Simulation summary

With r²SCAN, we obtain for TiW2Mo4Al (space group R3m) (+1% uniaxial strain along [0001]) a lattice constant a of 4.450 Å, a lattice constant c of 43.83 Å, a density of 10.95 g/cm³, a mean distance to the nearest neighbour of 2.705 Å, a shortest distance from Mo to its first shell of neighbours of 2.678 Å and a longest distance from Mo to its first shell of neighbours of 3.193 Å. With r2SCAN+D3(BJ), we obtain for Hf1 Te6 Ti1 V1 (space group P3m1) (+1.6% biaxial strain in the (0001) plane) a lattice constant a of 3.888 Å, a lattice constant c of 19.33 Å, a density of 6.844 g/cm³, a mean distance to the nearest neighbour of 2.795 Å, a shortest distance from Te to its first shell of neighbours of 2.738 Å and a longest distance from Te to its first shell of neighbours of 2.862 Å. With HSE06, we obtain for B-ditantalum pentoxide (space group C2/c) (+2% biaxial strain in the (100) plane) a lattice constant a of 12.69 Å, a lattice constant b of 4.971 Å, a lattice constant c of 5.650 Å, a density of 8.467 g/cm³, a mean distance to the nearest neighbour of 1.886 Å and a shortest distance from O to its first shell of neighbours of 1.826 Å. When Ta2O5 (C2/c) is measured, a = 12.785, b = 4.854, c = 5.528 Å (X-ray powder diffraction, on the paper's own axes). When unstrained Ta2O5 (β (orthorhombic)) is measured, the density is 8.18 g/cm³ (296 K). With HSE06+D3, we obtain for ordered Ga$_{0.75}$Al$_{0.25}$Se$_{0.5}$S$_{0.5}$ (space group P3m1) a lattice constant a of 3.666 Å, a lattice constant c of 16.22 Å, a density of 4.032 g/cm³, a mean distance to the nearest neighbour of 2.388 Å, a shortest distance from Al to its first shell of neighbours of 2.331 Å and a longest distance from Al to its first shell of neighbours of 2.497 Å.